ordered GeS0.5Se0.5 (P21/m), two-dimensional (2D) nanosheet, 1 layer
functional: DFT (LDA)
VBM depth below vacuum: 4.9 eV
measured: GeS0.5Se0.5 (alloy, Pnma): ionisation energy 5.6 eV (XPS)

ordered PbS0.2Se0.4Te0.4 (R3m), (010) facet, 8.8 Å film
functional: DFT (PBEsol)
VBM depth below vacuum: 4.8 eV

BAs (boron arsenide) (P63/mmc), two-dimensional (2D) nanosheet, 2 layers
functional: rVV10
VBM depth below vacuum: 5.0 eV

ordered AlP0.5As0.5 (R3m), (11-20) facet, 9.9 Å film
functional: DFT (PBEsol)
VBM depth below vacuum: 5.5 eV

Si3H, sheet, with Cl for the outermost H
functional: DFT (PBE)
VBM depth below vacuum: 5.7 eV

BiSbSeTe2, neutral Te vacancy (site 3 of 4) in a sheet, 20-atom cell
functional: HSE06@PBE
remark: doubtful
VBM depth below vacuum: 5.0 eV

ordered Hf0.75Zr0.25Se1.25S0.75, two-dimensional (2D) nanosheet
functional: DFT (PBE)
VBM depth below vacuum: 5.8 eV

zincblende boron antimonide, (110) facet, 3.7 Å film
functional: r2SCAN+rVV10
VBM depth below vacuum: 5.1 eV

K2Se3 (Cmc21), (110) surface, 12.0 Å film
functional: DFT (PBE)
VBM depth below vacuum: 4.2 eV

SbAsO4 (P21/m), two-dimensional (2D) nanosheet, 1 layer
functional: r2SCAN+D3(BJ)
VBM depth below vacuum: 7.0 eV

As2Se3 (arsenic triselenide), two-dimensional (2D) nanosheet
functional: DFT (PBE)
VBM depth below vacuum: 5.1 eV

Cs2Au2Br3Cl3 (Fmm2), (110) surface, 12.0 Å film
functional: DFT (PBE)
remark: doubtful: the k-mesh, or the interpolation on it, may be too coarse
VBM depth below vacuum: 6.4 eV

β-silicon nitride (P63/m), (0001) facet, 4.4 Å film
functional: rVV10
VBM depth below vacuum: 5.9 eV

theta-alumina (C2/m), (001) facet, 21.7 Å film
functional: PBE+D3
VBM depth below vacuum: 6.5 eV

WS2 (tungsten disulfide), neutral sulfur monovacancy in a sheet, 36-atom cell
functional: DFT (PBEsol)
VBM depth below vacuum: 5.7 eV

ordered ZnS0.6Se0.2Te0.2 (Imm2), (010) facet, 5.9 Å film
functional: DFT (r2SCAN)
VBM depth below vacuum: 5.3 eV

β-Sn3N4 (P63/m), (0001) surface, 5.2 Å film
functional: DFT (r2SCAN)
VBM depth below vacuum: 5.8 eV
measured: Sn3N4 (Fd-3m): ionisation energy 5.9 eV (film)

Hf2TiS6 (C2/m), sheet, 1 layer
functional: DFT (r2SCAN)
VBM depth below vacuum: 6.4 eV

ordered WSe0.5Te1.5 (C2/m), two-dimensional (2D) nanosheet, 2 layers
functional: rev-vdW-DF2
VBM depth below vacuum: 5.1 eV

GaSb, (110) film, about 9 Å thick
functional: revPBE
VBM depth below vacuum: 4.3 eV

WSeTe (R3m), two-dimensional (2D) nanosheet, 1 layer
functional: r2SCAN+D3(BJ)
remark: doubtful
VBM depth below vacuum: 4.7 eV

Ga2NAs (P3m1), (11-20) facet, 7.2 Å film
functional: DFT (PBEsol)
VBM depth below vacuum: 5.0 eV

HfO2 (hafnium oxide) (P42/nmc), (100) facet, 7.2 Å film
functional: HSE06@PBE
VBM depth below vacuum: 7.1 eV

GeBiSbTe4 (R3m), two-dimensional (2D) nanosheet, 1 layer
functional: r2SCAN+rVV10
remark: doubtful
VBM depth below vacuum: 5.4 eV